Computed values

rock-salt LaSe (Fm-3m) by PBE -> C44 16.09 GPa, Voigt-Reuss-Hill Poisson ratio ν_VRH 0.302, isotropic aggregate V_P 4.184 km s⁻¹, shear sound speed (polycrystalline) 2.230 km s⁻¹, Debye temperature from elastic constants 242.9 K; vs experiment: Debye temperature 231 K (calorimetric, low-temperature specific heat)
trigonal GeSi₂ (P3m1) by PET-MAD-S 1.6 (machine-learned potential) -> cell volume per atom 21 Å³ per atom
MoCrNi2 (P4/mmm) by SevenNet-0 (machine-learned potential) -> bulk modulus B 269 GPa
HfSnMoS6, sheet by PBE -> theoretical band-gap energy 0.3 eV
O3-type sodium chromite by MACE-MPA-0+D3(BJ) (machine-learned potential) (remark: not the ground state; without LO-TO splitting) -> maximum zone-center phonon frequency (no LO-TO splitting) 513 cm-1
tetragonal CaNa₂OF₂ (P4/mmm), -0.5% axial strain in the [001] direction by PBE -> total energy per atom referenced to zero strain 0.157 meV/atom, uniaxial stress (tension positive) -0.676 GPa
W2S3Se, sheet by LDA -> ΔE_f -0.9 eV/atom
rhombohedral VAgTe₂ (R3̄m) by PBEsol (remark: not the ground state) -> cell volume per atom 23 Å³ per atom